First-principles data

According to MACE-MPA-0 (machine-learned potential), Ca2K3Cl7 (space group I4/mmm) has a lowest zone-center optical phonon frequency (negative if imaginary) of -30.46 cm^-1. According to DFT-PBE, Ba4SbNbS8 (space group C2/m) (remark: doubtful) has a density of states N(E) averaged over approximately EF ± 0.4 eV of 0.192 states/eV per atom. According to DFT-PBE, TlSbPBr (space group R3m) ((0001)-plane biaxial strain: +1.6%, cell clamped out of plane) has a density of states N(E) averaged over approximately EF ± 0.2 eV of 0.105 states/eV per atom. At the r2SCAN+rVV10 level, ScB3N4 (space group Imm2) (at 3 gigapascals) shows an atomic volume of 9.8 Å³/atom. According to DFT-r2SCAN, Cu3NiRu (space group I4mm) (under biaxial strain of -0.8% in the (110) plane) has a density of states N(E) averaged over approximately EF ± 0.2 eV of 0.940 states/eV per atom, a strain energy of 1.151 meV atom⁻¹ and a mean in-plane stress σ∥ (positive = tensile) of -1.711 GPa. At the DFT-PBEsol level, LuRh2Mn (space group Fm-3m) shows a density of states N(E) averaged over approximately EF ± 0.2 eV of 0.457 states/eV per atom, a Fermi velocity averaged over the Fermi surface of 3.046 10⁵ m/s, a spin polarization ratio near the Fermi energy of 45.84 % and a largest atomic spin magnetic moment of 3.709 μ_B. At the DFT-r2SCAN level, La2LuAlO6 (space group R-3) (remark: doubtful: it includes the strain energy of another functional's geometry) shows an E_f of -3.69 eV/atom. According to DFT-PBEsol, PbAgLiN2 (space group P-4m2) has a bulk modulus K of 85 GPa. According to r2SCAN+D3(BJ)-ATM, PtZrS2Se2 (space group P2/m) has a directionally averaged hole effective mass (harmonic mean) of 0.590 m0. According to GW (G0W0 from PBE), ordered InSe0.5S0.5 (space group P3m1) has a computed energy band gap of 1.05 eV. According to MACE-MPA-0 (machine-learned potential), Pd3Rb2Se4 (space group Fddd) has an atomic volume of 28.1 Å³/atom. According to optB88-vdW, PtSeTe (space group P-3m1) (P-3m1 ordering, 25% unlike pairs) has a density of states N(E) averaged over approximately EF ± 0.4 eV of 0.342 states/eV per atom. At the MACE-MPA-0 (machine-learned potential) level, Ba2YCu3O8 (space group P4/mmm) (at 8 GPa) shows an atomic volume of 12.2 Å³/atom. According to DFT-PBEsol, SnCO4 (space group Cc) (under biaxial strain of +2% in the (001) plane) has an atomic volume of 12.3 Å³/atom. According to PBE0@PBE, a nanosheet of ordered SnS0.5Se0.5 has a computed direct band gap of 1.852 eV. According to DFT-PBEsol, NbTaSe5 (space group Pmm2) has a computed direct band gap of 0.681 eV. According to GLLB-SC, a nanosheet of Sn3CaO4 (constrained to the PbSn3O4 lattice) has a computed direct band gap of 4.699 eV. According to PBE+D3, K5LiSe3 (space group P-62m) has a computed energy band gap of 1.34 eV. According to DFT-PBEsol, Zn2STe (space group R3m) (+0.75% uniaxial strain along [0001]) (remark: without LO-TO splitting) has a top zone-centre optical mode of 305 cm^-1. At the DFT-PBE level, Ba2PCl (space group R-3m) (+3% uniaxial strain along [1-100]) (remark: without LO-TO splitting) shows a top zone-centre optical mode of 217 cm^-1. According to DFT-r2SCAN, Ag8S (space group Immm) (started as Immm) has an a of 6.007 Å, a unit-cell parameter b of 7.360 Å, a c of 7.882 Å, a volumetric mass density of 8.530 g cm⁻³, a mean distance to the closest neighbouring atom of 2.555 Å and a smallest separation between any silver atom and another atom of 2.384 Å. According to PW91, a nanosheet of W3SSe5 has a computed energy band gap of 1.59 eV. At the HSE06@PBE level, HfSrO3 (space group Imma) (under uniaxial strain of -1% in the [100] direction) shows a computed direct band gap of 5.925 eV. When HfSrO3 (Pnma) is measured, the band gap is 6.1 eV (film, spectroscopic ellipsometry). According to rSCAN, Ga2CS (space group P3m1) (remark: doubtful: the cell isn't fully relaxed) has a me* of 0.40 m0. At the PW91 level, cubic BaTiO3 (space group Pm-3m) shows an E_f of -3.30 eV/atom. Experimentally, BaTiO3 (P4mm) has a formation enthalpy of -1653 kJ/mol (298 K). According to DFT-PBE, a nanosheet of HfSTe (+1.2% in-plane biaxial strain) (remark: doubtful) has an IP of 4.74 eV. At the DFT-PBEsol level, Ge2BiSb3Te8 (space group C222) shows an atomic volume of 31.2 Å³/atom. According to DFT (LDA), ordered Ge0.875Si0.125C (space group P3m1) ((0001)-plane biaxial strain: +1.6%, cell clamped out of plane) has a density of states N(E) averaged over approximately EF ± 0.4 eV of 0.172 states/eV per atom. According to DFT-r2SCAN, ordered In0.4Al0.6P0.4As0.6 (space group R3m) (at 8 gigapascals) (remark: without LO-TO splitting) has a top zone-centre optical mode of 476 cm^-1. According to DFT (LDA), MoZrS4 (space group P-6m2) (remark: doubtful) has a density of states N(E) averaged over approximately EF ± 0.2 eV of 0.196 states/eV per atom. According to DFT-r2SCAN, RhHf2 (space group I4/mcm) has a density of states N(E) averaged over approximately EF ± 0.2 eV of 1.102 states/eV per atom. According to r2SCAN+rVV10, wurtzite AlSb (remark: without LO-TO splitting) has a top zone-centre optical mode of 327 cm^-1. When AlSb (F-43m) is measured, the highest zone-centre phonon is 319 cm⁻¹ (infrared reststrahlen reflectivity).